tetragonal In$_{3}$AlP$_{4}$ in I$\bar{4}$2m, -2.4% biaxial strain parallel to (100) | PBEsol | volume 23 Å³/atom
rock-salt SrSe, -3.6% biaxial strain parallel to (001) | mBEEF | volume 30 Å³/atom [experiment: unstrained SrSe (Fm-3m): volume = 30.23 Å³/atom (diffraction)]
cubic Sc$_{3}$Pb in Pm$\bar{3}$m | HISS | volume 24 Å³/atom
rhombohedral Cd$_{2}$GaBiO$_{6}$ in R3 | r2SCAN | volume 12 Å³/atom
CsKRb2Mg4Bi4 in I4mm | vdW-DF2 | volume 39 Å³/atom
vacancy-ordered double perovskite Cs2SnBr6 in Fm-3m | N12 | volume 38 Å³/atom
triclinic SiGeN$_{2}$O in P1, +1.5% biaxial strain parallel to (001) | r2SCAN | volume 12 Å³/atom
tetragonal AgAlTe$_{2}$ in I$\bar{4}$2d, -0.8% biaxial strain parallel to (110) | PBEsol | volume 30 Å³/atom [experiment: unstrained AgAlTe2 (I-42d): volume = 29.31 Å³/atom (diffraction)]
Pt3PdSi2 in Cm | r2SCAN+rVV10 | volume 15 Å³/atom
ilmenite-type ZnGeO$_{3}$ in R$\bar{3}$ | r2SCAN-L | volume 10 Å³/atom
rhombohedral SnB$_{2}$TiS$_{6}$ in R$\bar{3}$ | PBEsol | volume 20 Å³/atom
orthorhombic Ti$_{8}$PbGe$_{3}$ in Imm2, pressure: 2.5 GPa | r2SCAN+SOC | volume 16 Å³/atom
RbLiZnS2 in C2/c, +1.5% biaxial strain in the (100) plane | PET-MAD-S 1.6 (machine-learned potential) | volume 23 Å³/atom
tetragonal TaAuAl in I4mm | r2SCAN-L | volume 17 Å³/atom
cubic diamond (C), -2.4% biaxial strain parallel to (110) | PBEsol | volume 5 Å³/atom [experiment: unstrained C (Fd-3m): volume = 5.67 Å³/atom (303 K, diffraction)]
monoclinic PdAg$_{4}$Sn in C2/m | r2SCAN+rVV10 | volume 17 Å³/atom
Zr4Ti3VAs4 in C2/m | r2SCAN | volume 17 Å³/atom
tetragonal ScZrSn in I4mm | PBEsol | volume 22 Å³/atom
tetragonal FrLiHgS$_{2}$ in I$\bar{4}$m2 | PET-MAD-S 1.6+D3(BJ) (machine-learned potential) | volume 27 Å³/atom
orthorhombic YCoRuP$_{2}$ in F222 | r2SCAN | volume 15 Å³/atom
trigonal In$_{2}$SiSTe$_{2}$ in P3m1 | PBEsol (remark: doubtful: it relaxed to a cell whose proportions differ from the given one's by over 8%) | volume 25 Å³/atom
orthorhombic Ga$_{3}$NAs$_{2}$ in Imm2 | PBEsol | volume 18 Å³/atom
Rh3P2 in P-4m2 | HSE06 | volume 14 Å³/atom
HfZr2N in C2, -1% uniaxial strain along [100] | HSE06 | volume 18 Å³/atom
orthorhombic K$_{2}$Li$_{2}$TiTe$_{4}$ in C222 | r2SCAN | volume 33 Å³/atom
TiNbVW in F-43m | AM05 | volume 16 Å³/atom
hexagonal NaCaP in P$\bar{6}$2m | PET-MAD-S 1.6+D3(BJ) (machine-learned potential) | volume 22 Å³/atom
cubic Au$_{7}$Zn in Fm$\bar{3}$m | MS2 | volume 17 Å³/atom
V4Cr in R-3m, at 12 GPa | HSE06 | volume 12 Å³/atom
tetragonal Ru$_{3}$ZnGe$_{2}$ in P4/mmm | HSE06 | volume 13 Å³/atom
hexagonal HfNiAs in P6$_{3}$/mmc | r2SCAN | volume 16 Å³/atom
tetragonal BaAg$_{2}$Te$_{2}$ in I4/mmm | r2SCAN | volume 29 Å³/atom